First-principles data

## Ge3Si4 (space group R-3m)
HSE results
calculated widest band gap in the vicinity of the Fermi level: 0.980 eV
calculated gap between the highest occupied and lowest unoccupied levels: 0.980 eV

## Rb₂CrH₅ (space group P4/mmm), neutral rubidium vacancy defect, 32-atom host supercell
GGA-PBEsol results
remark: not the ground state
calculated widest band gap in the vicinity of the Fermi level: 0.689 eV
calculated gap between the highest occupied and lowest unoccupied levels: 0.000 eV

## Zn3AsBr2I (space group Pm)
CAM-B3LYP results
calculated widest band gap in the vicinity of the Fermi level: 4.771 eV
calculated gap between the highest occupied and lowest unoccupied levels: 4.771 eV

## spinel cadmium indate, cobalt-for-indium substitution, dopant: Co, 25%
GW (G0W0 from HSE06) results
calculated widest band gap in the vicinity of the Fermi level: 2.770 eV
calculated gap between the highest occupied and lowest unoccupied levels: 2.770 eV

## MgZrIrAl (space group F4̄3m), tantalum-for-zirconium substitution, 1 out of 8
SOGGA11-X results
calculated widest band gap in the vicinity of the Fermi level: 1.841 eV
calculated gap between the highest occupied and lowest unoccupied levels: 0.000 eV

## BiSb₅Se₆Te₃ (space group P1), neutral tellurium vacancy defect (next to 1 Bi and 5 Sb), 30-atom host supercell
rVV10 results
calculated widest band gap in the vicinity of the Fermi level: 0.268 eV
calculated gap between the highest occupied and lowest unoccupied levels: 0.268 eV

## orthorhombic perovskite lanthanum gallate, aluminum-for-gallium substitution, dopant: Al, 25%
r²SCAN results
remark: doubtful: this method may have relaxed the cell to another structure than the given one
calculated widest band gap in the vicinity of the Fermi level: 4.708 eV
calculated gap between the highest occupied and lowest unoccupied levels: 4.708 eV
expt.: undoped LaGaO3 (Pnma): band gap 4.4 eV

## YSc₂InN₄ (space group Cmmm), neutral indium vacancy defect, 32-atom host supercell
HSE results
remark: doubtful: the run may have ended in a false, metastable or unconverged electronic or spin state
calculated widest band gap in the vicinity of the Fermi level: 0.800 eV
calculated gap between the highest occupied and lowest unoccupied levels: 0.000 eV
maximum site-projected spin moment: 0.498 μB